Calculated properties

## cubic BaSnO3, under an applied pressure of 5 GPa
DFT-PBE results
Poisson's ratio (Hill): 0.247
polycrystalline P-wave velocity: 6.407 km/s
aggregate shear-wave velocity V_S: 3.712 km/s
θ_D from elastic constants: 507.8 K
expt.: BaSnO3 (Pm-3m) at ambient pressure: Poisson's ratio = 0.221 (polycrystal, 95% dense, ultrasonic pulse-echo), transverse speed of sound = 3.82 km/s (polycrystal, 95% dense, 295 K, ultrasonic pulse-echo); BaSnO3 (cubic perovskite, Pm-3m) at ambient pressure: longitudinal speed of sound = 6150 m/s; BaSnO3 (cubic, Pm-3m) at ambient pressure: Debye temperature = 522 K (ceramic, from elastic constants, about 95% dense, ultrasonic pulse-echo)

## antifluorite Li2S, under an applied pressure of 20 GPa
DFT-PBEsol results
Poisson's ratio (Hill): 0.320
polycrystalline P-wave velocity: 8.765 km/s
aggregate shear-wave velocity V_S: 4.511 km/s
θ_D from elastic constants: 667.9 K

## rock-salt BaO (space group Fm-3m, #225)
DFT-PBEsol results
Poisson's ratio (Hill): 0.293
polycrystalline P-wave velocity: 4.573 km/s
aggregate shear-wave velocity V_S: 2.475 km/s
θ_D from elastic constants: 299.6 K
expt.: Poisson's ratio = 0.297 (isotropic average of measured elastic constants), longitudinal speed of sound = 4.489 km/s (rock salt, 280 K, adiabatic, Hill average of single-crystal constants, ultrasonic pulse), transverse speed of sound = 2.43 km/s (rock salt, 298 K, adiabatic, Hill average of single-crystal constants, ultrasonic pulse), Debye temperature = 291 K (NaCl structure, from elastic constants, from measured elastic constants)

## zinc-blende ZnSe (space group F-43m, #216)
DFT-PBEsol results
Poisson's ratio (Hill): 0.309
polycrystalline P-wave velocity: 4.396 km/s
aggregate shear-wave velocity V_S: 2.312 km/s
θ_D from elastic constants: 273.4 K
expt.: Poisson's ratio = 0.28 (zinc blende), longitudinal speed of sound = 4.58 km/s, transverse speed of sound = 2.46 km/s, Debye temperature = 271 K